In the lab, SiO2 (P42/mnm) shows an optical gap of 8.75 eV (single crystal, 290 K, optical absorption threshold). When silicon dioxide in P6_422 is calculated with HSE06@PBE, the calculated lowest direct band-gap energy E_dir is 7.821 eV.
We ran PBEsol on As2 Ge1 K2 in Ibam (+3% biaxial strain in the (001) plane, other dimensions held) and found that its average nearest-neighbor distance is 2.866 Å, its smallest first-neighbour distance of potassium is 3.456 Å and its distance from K to its farthest first-shell neighbor is 3.635 Å.
When Cd1 Hg1 Se1 Te1 in P3m1 is calculated with Stillinger-Weber (force field), the lowest optical-branch frequency at the BZ center (negative for an imaginary mode) is 52.10 cm⁻¹.
Measurements on InAs (F-43m) find a Poisson's ratio of 0.28 (polycrystal), a microindentation hardness of 3.84 GPa, a longitudinal speed of sound of 4.2 km/s and a transverse speed of sound of 2.35 km/s. Measurements on InAs (sphalerite, F-43m) find a Debye temperature of 249 K. When wurtzite indium(III) arsenide in P6_3mc is calculated with SevenNet-l3i5 (machine-learned potential), the C44 is 19.69 GPa, the Poisson's ratio (Voigt–Reuss–Hill average) is 0.312, the HV (empirical estimate) is 3.238 GPa, the polycrystalline longitudinal elastic wave velocity vl is 3.838 km/s, the shear sound speed (polycrystalline) is 2.006 km/s and the θD^el is 216.1 K.